Calculated properties

HSE06 run on orthorhombic VWCuPt (Pmmm) finished: computed electronic band gap = 0.00 eV
PBE0 run on monoclinic H2HgF4 (C2/m) finished: computed electronic band gap = 5.22 eV
HISS run on orthorhombic Ni3Ag (Pmm2) (remark: doubtful: the cell isn't fully relaxed) finished: computed electronic band gap = 0.00 eV
HSE06 run on MgZn3Te4 (P-4m2) finished: computed electronic band gap = 2.40 eV; vs observed: MgZn3Te4 (alloy, F-43m): band gap = 2.4 eV (UV-vis-NIR transmittance)
PBEsol run on cubic LiCo2Ge (Fm-3m) finished: computed electronic band gap = 0.00 eV
r2SCAN run on rhombohedral MnCo2Sn4 (R-3m) finished: computed electronic band gap = 0.00 eV
PBEsol run on monoclinic Sn3Si5GeC3 (Cm), biaxial ε∥ = +3%, (001) plane finished: computed electronic band gap = 0.00 eV
AM05+SOC run on tetragonal MgNiO2 (I41/amd), (001)-plane biaxial strain: +2%, cell clamped out of plane (remark: not the ground state) finished: computed electronic band gap = 0.00 eV
LDA run on γ-Si3N4 (Fd-3m), +4.5% uniaxial strain along [111] finished: computed electronic band gap = 2.81 eV; vs observed: unstrained Si3N4 (cubic spinel, Fd-3m): band gap = 4.8 eV (powder, soft X-ray absorption and emission spectroscopy)
HISS run on tetragonal NdOF (P4/nmm) finished: computed electronic band gap = 4.41 eV
HSE06 run on Sr3PdAl3Ge2 (P-62m) finished: computed electronic band gap = 0.00 eV
PBEsol run on orthorhombic PTaO4 (Amm2) finished: computed electronic band gap = 1.21 eV
HSE06 run on Ag10PtAu (Fmmm), +3% biaxial strain in the (100) plane, other dimensions held finished: computed electronic band gap = 0.00 eV
r2SCAN run on CaCdSi (Cmcm) finished: computed electronic band gap = 0.00 eV
HISS run on tetragonal TaGe2 (I4/mmm) finished: computed electronic band gap = 0.00 eV; vs observed: TaGe2 (phase not stated): band gap = 0 eV (metallic, no gap)
HSE06 run on C16 Zr2Ni (I4/mcm), +1.5% [110] uniaxial strain finished: computed electronic band gap = 0.00 eV; vs observed: unstrained Zr2Ni (I4/mcm): band gap = 0 eV (a metal, no gap)
r2SCAN run on rhombohedral GeHfO3 (R3m) finished: computed electronic band gap = 4.03 eV
r2SCAN+D3(BJ) run on rhombohedral ordered Cd0.8Hg0.2Te (R3m) finished: computed electronic band gap = 0.60 eV; vs observed: Cd0.8Hg0.2Te (alloy, F-43m): band gap = 1.05 eV (300 K, optical transmission)
HSE06 run on tetragonal PbGe3 (I-42d) finished: computed electronic band gap = 0.00 eV
r2SCAN run on SrLi2SiTe4 (I222) finished: computed electronic band gap = 0.97 eV
HSE06 run on hexagonal Hf2GeN (P63/mmc) finished: computed electronic band gap = 0.00 eV
HSE06 run on PbHg3ZnTe5 (R3m) finished: computed electronic band gap = 0.76 eV
PBEsol run on CaNi3In2 (P6/mmm) finished: computed electronic band gap = 0.00 eV
LDA run on InB3P2Sb2 (Cmm2) finished: computed electronic band gap = 0.00 eV
PBEsol run on alpha-Sn, under 0.5 GPa finished: computed electronic band gap = 0.00 eV; vs observed: Sn (α (gray tin), Fd-3m) at ambient pressure: band gap = 0.0 eV (zero-gap)
DD-r2SCANH run on triclinic MgGaAlS3Te (P1) finished: computed electronic band gap = 3.83 eV
WC run on Sb2SSe2 (Pnnm) finished: computed electronic band gap = 0.00 eV; vs observed: Sb2SSe2 (alloy, Pnma): band gap = 1.25 eV (nanostructure, optical absorption)
DD-RSH-CAM+SOC run on Pb3Ta2O8 (R-3m) finished: computed electronic band gap = 4.67 eV
QSGW run on YAlN2 (P3m1), +1.5% uniaxial strain along [1-100] finished: computed electronic band gap = 3.43 eV
r2SCAN run on hexagonal Ru2Si (P-62m), fixed Co2Si cell finished: computed electronic band gap = 0.00 eV
r2SCAN+rVV10 run on alpha-Bi2SeO5 (Aem2) finished: computed electronic band gap = 3.32 eV
HSE06 run on orthorhombic Sc2In3AlN6 (Cmmm), fixed Sc2Ga3AlN6 cell finished: computed electronic band gap = 2.99 eV